With vdW-DF3-opt1, we obtain for face-centered cubic palladium (uniaxially strained by +2.4% along [110]) an average DOS within approximately ±0.2 eV of the Fermi level of 2.227 states/eV per atom and an average Fermi velocity of 2.901 10⁵ m/s.
Calculations on HfInTe2 (space group R-3m) with r²SCAN yield an average DOS within approximately ±0.2 eV of the Fermi level of 0.506 states/eV per atom, an average Fermi velocity of 5.350 10⁵ m/s, a direction-averaged ωp of 3.688 eV, an ab-plane unscreened plasma frequency of 4.356 eV, an ωp ∥ c of 1.687 eV and a product of resistivity and electron mean free path, averaged over directions of 22.44 10⁻¹⁶ Ω m².
With SCAN+rVV10, we obtain for tetragonal HfTa₂N (space group P4/nmm) an average DOS within approximately ±0.2 eV of the Fermi level of 0.616 states/eV per atom.
Calculations on tetragonal Ta₃W₂ (space group I4/mmm) with r2SCAN+SOC yield an average DOS within approximately ±0.2 eV of the Fermi level of 0.849 states/eV per atom.
With MACE-MPA-0+D3(BJ) (machine-learned potential), we obtain for orthorhombic cesium metaphosphate (space group Immm) an ω_max(Γ) of the simulation cell of 1178 cm⁻¹.
With rVV10, we obtain for MoBr6 (space group P-31m) an average volume per atom of 28.9 Å3/atom.
With GFN1-xTB (tight binding), we obtain for NbWSSe3 (space group P3m1) (at 4 GPa) (remark: without LO-TO splitting) a highest phonon wavenumber at q = 0 (without LO–TO splitting) of 412 cm⁻¹.
Calculations on rhombohedral CoWF₆ (space group R-3) with optB88-vdW yield a net magnetic moment μ of 0.12 μ_B/atom.
Calculations on hexagonal Ni₂Al₃ (space group P6₃/mmc) with r²SCAN yield an average DOS within approximately ±0.2 eV of the Fermi level of 0.439 states/eV per atom.
With BEEF-vdW, we obtain for cubic BeZn₃S₄ (space group P-43m) an enthalpy of formation of -0.91 eV/atom.
Calculations on tetragonal LiAgGa₂S₄ (space group I-42m) ((001) in-plane biaxial strain of +2.4%, no out-of-plane cell relaxation) with HSE06 yield a calculated minimum direct band gap of 2.349 eV, a total energy per atom referenced to zero strain of 9.558 meV per atom and an avg. in-plane stress (+ = tension) of 2.927 GPa.
Calculations on monoclinic cobalt monosilicide (space group C2/m) with LAK (remark: doubtful: it includes the strain energy of another functional's geometry) yield a total energy with respect to the P213 structure of 94.46 meV per atom.
With Stillinger-Weber (force field), we obtain for orthorhombic Cd₄HgSe₂Te₃ (space group Imm2) (remark: without LO-TO splitting) a highest phonon wavenumber at q = 0 (without LO–TO splitting) of 248 cm⁻¹.
With r2SCAN+rVV10, we obtain for rhombohedral Ag₃VSSe₃ (space group R3m) an average volume per atom of 27.5 Å3/atom.
Calculations on orthorhombic Zr₂NiSi₂ (space group Immm) with MACE-MPA-0 (machine-learned potential) yield an enthalpy of formation of -0.90 eV/atom.
Calculations on rhombohedral Ni₂Co₃ (space group R-3m) with rev-vdW-DF2 (remark: doubtful: it includes the strain energy of another functional's geometry) yield an enthalpy of formation of 0.01 eV/atom.
In experiments on AlAs (F-43m), the volume is 22.67 Å³/atom (diffraction). Calculations on AlAs (space group P42/mnm) with PBEsol yield an average volume per atom of 24.0 Å3/atom.
Calculations on orthorhombic Na₃VS₂Se₂ (space group Cmm2) with r²SCAN yield an ω_max(Γ) of the simulation cell of 486.2 cm⁻¹.
Calculations on tetragonal Cs₂Ba₂AsSb (space group P4mm) (P = 2 GPa) with PBEsol yield a lowest zone-center optical phonon frequency (negative if imaginary) of 28.01 cm⁻¹.
With LDA, we obtain for hexagonal La₂PdCuGe₂ (space group P-6m2) an average DOS within approximately ±0.2 eV of the Fermi level of 0.653 states/eV per atom.
With LDA+U, we obtain for orthorhombic VClBr₃ (space group Pmn2₁) (P = 2 GPa) a maximum spin magnetic moment on a single atom of 1.068 μ_B.
With TM, we obtain for orthorhombic V₅Si (space group Cmmm) (remark: doubtful: it includes the strain energy of another functional's geometry) an enthalpy of formation of -0.31 eV/atom.
With PBEsol, we obtain for cubic ScCuIn (space group F-43m) an average DOS within approximately ±0.2 eV of the Fermi level of 1.164 states/eV per atom, an average Fermi velocity of 2.729 10⁵ m/s, a direction-averaged ωp of 3.803 eV and a product of resistivity and electron mean free path, averaged over directions of 12.07 10⁻¹⁶ Ω m².
With HSE06, we obtain for pyrochlore scandium disilicate a lowest zone-center optical phonon frequency (negative if imaginary) of -36.06 cm⁻¹.